First-principles data

hybrid DFT (HSE06) run on Ba4Y2Fe2O11 [Pmc21] finished: net spin moment = 0.00 μB per atom
DFT (r2SCAN) run on Heusler ScCu2Al finished: bulk elastic modulus = 119 GPa
r2SCANh run on Zn3N2 [Ia-3] finished: calculated direct band gap = 0.77 eV, crystallographic density Dx = 6.53 g/cm3, ΔE vs. competing phases = -39 meV per atom [experimental value: density = 6.22 g/cm³ (cubic D5_3 type); Zn3N2 (cubic anti-bixbyite, Ia-3): band gap = 1.15 eV (film, optical transmittance and reflectance)]
the RPA on the bulk modulus (on r2SCAN's orbitals) run on Au2 Ni4 Si7 [P-4m2] finished: B0 (RPA) = 128 GPa
r2SCAN+DMFT at 600 K with a fixed double counting, paramagnetic run on La4Ni3Ge [Pmm2] finished: paramagnetic DMFT band gap = 0.0 eV, DMFT mass enhancement = 1.11, linear specific-heat coefficient γ (DMFT, per f.u.) = 18.3 mJ/(mol K²), largest equal-time local moment along one axis in DMFT = 1.00 μB, max. long-lived local moment mz (DMFT, PM phase) = 0.06 μB
HSE06+D3 run on KC6O3NH4 [P21/c] finished: calculated electronic band gap = 3.77 eV
DFT (r2SCAN) run on ZrFe6Ga6 [Immm] finished: maximum local moment m_max = 2.56 μB, μ_0M_s = 0.90 T, magnitude of the spin polarization at the Fermi level = 42 %, energy by which FM order is favored over the best competing order = 25 meV per magnetic atom
r2SCAN, harmonic run on half-Heusler MnPtSn finished: min ω_opt(Γ) (r2SCAN, < 0 if imaginary) = 158 cm^-1, highest Γ-point phonon frequency without LO-TO splitting (r2SCAN) = 178 cm^-1, lowest cell-doubling phonon frequency (r2SCAN, negative if imaginary) = 60 cm^-1, softest unstable phonon frequency calculated with the r2SCAN functional (negative, or 0 if there is none) = 0 cm^-1, upper limit of the r2SCAN phonon spectrum = 197 cm^-1, ⟨ωph⟩ (r2SCAN) = 135 cm^-1
PBEsol, with HSE06's band energies run on chalcopyrite CdSnP2 [I-42d], carriers: electrons finished: acoustic-phonon resistivity share ρac/ρ for electrons (nearest 5%) = 0.00 %, conduction-band density-of-states mass from the HSE06 band structure = 0.09 m_0
DFT (r2SCAN) run on Al1 Cu1 Se4 Sn1 [I-4] finished: calculated electronic band gap = 0.95 eV [experimental value: Al1 Cu1 Se4 Sn1 (tetragonal): band gap = 1.9 eV]
DFT (r2SCAN) run on SrMg3GeN4 [Cm], (10-1) surface (remark: may be polar) finished: surface energy per unit area = 1.30 J m⁻²
DFT (r2SCAN) run on Al2 Mg1 N4 Si1 [Pc] finished: cell volume per atom = 10.5 A^3/atom